Compound, Symmetry, System, Method, Remark, Result, measured
cubic VO, -, -, RPBE, -, E_f -1.53 eV atom⁻¹, "formation enthalpy -431.8 kJ/mol (face-centred cubic, 298 K)"
Rb2In2(Te4O10)(TeO3)2, "P-1, #2", on the r2SCAN structure, PBEsol-1/2, -, calculated band gap Eg 4.17 eV, -
brown phase BaNd2CuO5, -, -, r2SCAN+U, 4f moments left out, net magnetization 0.11 μ_B/atom, -
Na2Ga2GeS6, "Fdd2, #43", on the r2SCAN structure, evGW0, -, calculated band gap Eg 4.78 eV, band gap 3.1 eV
K3Nb2AsSe11, "Cc, #9", -, BLYP, it relaxed far from the starting structure, "length of lattice vector a 15.815 angstrom; lattice parameter b 14.005 angstrom; lattice constant c 10.488 angstrom; ∠(a, c) 98.96 °", -
filled skutterudite CeFe4P12, Im-3, -, vdW-DF3-opt2, -, C33 362 GPa; C44 130 GPa; C66 130 GPa, -
L12 Fe3Pt, "Pm-3m, #221", -, BLYP, -, spin moment at the Fe site 2.78 Bohr magnetons; spin moment at the Pt site 0.39 Bohr magnetons, "ordered moment 2.7 μB (for Fe), ordered moment 0.5 μB (ordered fcc, for Pt)"
Tl4CdI6, P4/mnc, on the r2SCAN+rVV10 structure, "G0W0 from r2SCAN, plus r2SCAN's shift by spin-orbit coupling", -, calculated smallest direct gap 2.91 eV, band gap 2.8 eV
thallium tin sulfide Tl2SnS3, "C2/m, #12", -, vdW-DF-cx, -, E_f -0.41 eV atom⁻¹, -
NaBrO3, "P213, #198", -, MS2, -, P-wave velocity 4.00 km s⁻¹; shear sound velocity 2.29 km s⁻¹; θ_Debye 307 K, "longitudinal speed of sound 3.954 km/s (cubic, single crystal, 298 K, Hill average of single-crystal constants, adiabatic, ultrasonic pulse), transverse speed of sound 2.235 km/s (cubic, single crystal, 298 K, Hill average of single-crystal constants, adiabatic, ultrasonic pulse), Debye temperature 247 K"
lanthanum gold antimonide LaAuSb2, "P4/nmm, #129", -, rVV10, -, E_f -0.73 eV atom⁻¹, -
rock-salt YS, -, -, DFT (r2SCAN), -, C44 26.4 GPa; C66 26.4 GPa, C44 30 GPa
orthorhombic BaI2, -, -, DFT (r2SCAN), -, E_f -2.09 eV atom⁻¹, formation enthalpy -2.089 eV/atom (298 K)
ThS, Fm-3m, -, r2SCANh, -, length of lattice vector a 5.714 angstrom, a = 5.68 Å (rock-salt)
inverse spinel MgFe2O4, "Imma, #74", on the r2SCAN+rVV10 structure, hybrid DFT (HSE06), on the structure from r²SCAN+rVV10, electronic dielectric constant 4.69, -
Mg10Si3O14(OH)4, "Pnn2, #34", -, HSE06+D3, -, calculated band gap Eg 7.41 eV, -
BaCu2GeS4, "P3121, #152", -, r2SCAN0, -, calculated smallest direct gap 3.53 eV, band gap 2.47 eV (powder)
wulfenite (PbMoO4), I41/a, -, "PBEsol, harmonic, on the crystal relaxed again in that", -, highest Γ-point phonon frequency including LO-TO splitting 877 cm-1, -
bytízite (Cu3SbSe3), -, -, SCAN, -, calculated band gap Eg 0.63 eV, "band gap 0.95 eV (powder, 295 K, optical absorption edge)"
aragonite (CaCO3), -, on the r2SCAN+D4 structure, DFT (r2SCAN), -, electronic dielectric constant 2.77, "CaCO3 (R-3c): electronic permittivity 2.17 (along c, infrared reflectance)"
CaZn2P2, P-3m1, on the r2SCAN structure, HSE06 with spin-orbit coupling, -, calculated smallest direct gap 1.92 eV, -
AgGaTe2, I-42d, -, rVV10, without LO-TO splitting, ω_max(Γ) 187 cm-1, -
cubic perovskite RbCaF3, -, -, revTPSS, -, length of lattice vector a 4.485 angstrom, a = 4.455 Å (cubic perovskite)
C14 ScMn2, -, -, DFT (PBEsol), -, length of lattice vector a 4.827 angstrom; lattice constant c 7.949 angstrom, "a = 5.033, c = 8.278 Å (MgZn2 type (C14))"